| Compound | Symmetry | Case | Functional | Remark | Calculated lowest direct band-gap energy E_dir [eV] | observed |
|---|---|---|---|---|---|---|
| ferroelectric NbLiO3 | R3c | initial space group Cc | HSE06@PBE | - | 5.511 | smallest direct gap = 4.12 eV (optical absorption) |
| Ga2CS | R3m | - | DFT (PBE) | - | 1.298 | - |
| Ge2BiGaS5 | P3m1 | under 3 GPa pressure | DFT (LDA) | doubtful: the gap is so narrow that the bands may be crossed or inverted | 0.409 | - |
| AgYO2 | R-3m | - | DFT (PBEsol) | - | 2.258 | - |
| Ga2AlPAs2 | Imm2 | - | GW (G0W0 from PBE) | - | 1.937 | - |
| InBiS3 | R3c | - | PBEsol+D3 | - | 1.519 | InBiS3 (Pnma): band gap = 1.3 eV (film, 500 nm, optical absorption) |
| Al4TeSe2S | P3m1 | +2.25% shear strain between [1-100] and [11-20] | GW (G0W0 from PBE) | - | 2.253 | - |
| FeSi-type RuSi | P213 | - | GW (G0W0 from PBE) | doubtful: the step to a band edge, which was taken from another method's bands, may not hold here | 0.418 | band gap = 0.31 eV (activated resistivity) |
| AlScN2 | C2/m | -1% strain applied along the [001] axis | DFT (PBE) | - | 1.659 | - |
| wurtzite CdS | - | -1.2% strain applied along the [0001] axis | HSE06@PBE | - | 2.172 | unstrained CdS (P63mc): band gap = 2.42 eV |
| Sc3AlN4 | Pmmm | +1.5% biaxial strain in the (100) plane | HSE03 | - | 1.160 | - |
| Mg3ZnO4 | Cmmm | -0.8% uniaxial strain along [010] | WC | - | 3.152 | - |